As measured, undoped Ga1 In1 S3 (P61) has a band gap of 2.73 eV (imaging spectroscopic ellipsometry). HSE06 predicts that a Cd-for-In substitution in Ga1 In1 S3 in P6_1 (substituted fraction x = 1/6) has a computed max. energy gap near EF of 2.486 eV, a computed energy separation between the highest filled and lowest empty states of 0.317 eV, a total magnetic moment per cell of 1 μ_B and a maximum atom-resolved spin moment of 0.267 μ_B.

LDA predicts that B substituting for Zn in ZnN6 in P1 (1 in 4) (remark: doubtful) has a computed max. energy gap near EF of 1.448 eV.

In experiments on Cu1 In1 O3 S1 Sr2 (P4/nmm), the band gap is 2.29 eV (powder, diffuse reflectance). HSE06 gives Cu1 In1 O3 S1 Sr2 in P4/nmm a computed max. energy gap near EF of 2.025 eV and a computed energy separation between the highest filled and lowest empty states of 2.025 eV.

PBEsol0 gives Cs2 F7 Pa1 in C2/c a computed max. energy gap near EF of 7.153 eV and a computed energy separation between the highest filled and lowest empty states of 7.153 eV.

HSE06 gives InGa3Al2N6 in P2 a computed max. energy gap near EF of 3.039 eV and a computed energy separation between the highest filled and lowest empty states of 3.039 eV.

r2SCAN+D4 predicts that a P-for-N substitution (next to 3 B) in Al1 B4 N5 in Imm2 (substituted fraction x = 1/25) (remark: doubtful: the cell isn't fully relaxed) has a computed max. energy gap near EF of 3.453 eV and a computed energy separation between the highest filled and lowest empty states of 3.453 eV.

Experimentally, undoped YVO4 (I41/amd) has an optical gap of 4.0 eV (approximate absorption edge). r²SCAN gives a Ta-for-Y substitution in yttrium vanadate in I4_1/amd (substituted fraction x = 1/6) a computed max. energy gap near EF of 2.796 eV and a computed energy separation between the highest filled and lowest empty states of 0.000 eV.

HSE06 predicts that a P-for-Si substitution (site 1 of 6) in ordered Sn0.1Ge0.3Si0.6 in Imm2 (substituted fraction x = 1/18) has a computed max. energy gap near EF of 0.203 eV and a computed energy separation between the highest filled and lowest empty states of 0.000 eV.

Measurements on undoped GaSe (P63/mmc) find a band gap of 2.0 eV. HSE06+D3(BJ) predicts that a Rh-for-Se substitution in β-gallium monoselenide in P6_3/mmc (substituted fraction x = 1/16) has a computed max. energy gap near EF of 1.225 eV and a computed energy separation between the highest filled and lowest empty states of 0.000 eV.

DD-r2SCANH gives Cd1 In4 O8 Zn1 in R3m a computed max. energy gap near EF of 2.851 eV and a computed energy separation between the highest filled and lowest empty states of 2.851 eV.

HSE06 gives B2 Ba1 Mg1 O5 in C2 a computed max. energy gap near EF of 6.172 eV and a computed energy separation between the highest filled and lowest empty states of 6.172 eV.

HSE06 predicts that a P-for-S substitution in F1 O4 Rb1 S1 in P-1 (with 16.7% phosphorus) has a computed max. energy gap near EF of 3.493 eV, a computed energy separation between the highest filled and lowest empty states of 2.286 eV, a total magnetic moment per cell of 1 μ_B and a maximum atom-resolved spin moment of 0.419 μ_B.

r2SCAN+D3(BJ) predicts that a Br-for-B substitution in copper(I) tetracyanoborate in P-43m (substituted fraction x = 1/4) has a computed max. energy gap near EF of 2.098 eV and a computed energy separation between the highest filled and lowest empty states of 0.000 eV.

HSE06 gives a Zn-for-Cd substitution in ordered Mg0.75Cd0.25Se in P-43m (substituted fraction x = 1/8) a computed max. energy gap near EF of 3.022 eV and a computed energy separation between the highest filled and lowest empty states of 3.022 eV.

In experiments on LaVO4 (P21/c), the band gap is 3.5 eV (monoclinic monazite, powder). HSE06 gives LaVO4 in P21/c a computed max. energy gap near EF of 5.270 eV and a computed energy separation between the highest filled and lowest empty states of 5.270 eV.

HSE06 gives a Ru-for-Ga substitution in Al2 Ga1 In1 P4 in Pmm2 (substituted fraction x = 1/4) (remark: doubtful) a computed max. energy gap near EF of 0.660 eV.

MS0 predicts that Ag2 Si1 Sn1 Te4 in Fmm2 has a computed max. energy gap near EF of 0.363 eV and a computed energy separation between the highest filled and lowest empty states of 0.363 eV.

Measurements on LiYF4 (I41/a) find a band gap of 10.3 eV (scheelite, single crystal). HSE06 predicts that lithium yttrium tetrafluoride in I4_1/a has a computed max. energy gap near EF of 10.29 eV and a computed energy separation between the highest filled and lowest empty states of 10.29 eV.

Experiment gives CdTe (P63mc) a band gap of 1.47 eV (film, UV-Vis absorption). HISS predicts that a Ga-for-Cd substitution in wurtzite cadmium(II) telluride (substituted fraction x = 1/18) (remark: doubtful: the moment doesn't fit the electron count, so bands are partly filled on this k-mesh) has a computed max. energy gap near EF of 1.256 eV, a computed energy separation between the highest filled and lowest empty states of 0.000 eV, a total magnetic moment per cell of 0.750 μ_B and a maximum atom-resolved spin moment of 0.196 μ_B.

HSE06 gives a neutral H interstitial in ScIn2GaO6 in Cm (30-atom cell) a computed max. energy gap near EF of 3.306 eV and a computed energy separation between the highest filled and lowest empty states of 0.000 eV.

mBEEF predicts that Ca1 F4 Pd1 in I4/mcm has a computed max. energy gap near EF of 2.592 eV and a computed energy separation between the highest filled and lowest empty states of 1.665 eV.

Experimentally, undoped CdSe (zincblende, F-43m) has a band gap of 1.7 eV (300 K). HSE12s gives a C-for-Se substitution in zinc-blende cadmium(II) selenide in F-43m (substituted fraction x = 1/16) a computed max. energy gap near EF of 1.188 eV and a computed energy separation between the highest filled and lowest empty states of 0.000 eV.

HSE06 gives neutral Al on the Sc site (site 3 of 3) in Al1 In3 N7 Sc3 in R3m (42-site supercell) a computed max. energy gap near EF of 2.238 eV and a computed energy separation between the highest filled and lowest empty states of 2.238 eV.

Experiment gives undoped GeO2 (hexagonal, quartz type, P3121) a band gap of 6.6 eV. r²SCAN gives P substituting for Ge in alpha-quartz GeO2 in P3121 (1 in 9) a computed max. energy gap near EF of 3.997 eV and a computed energy separation between the highest filled and lowest empty states of 0.000 eV.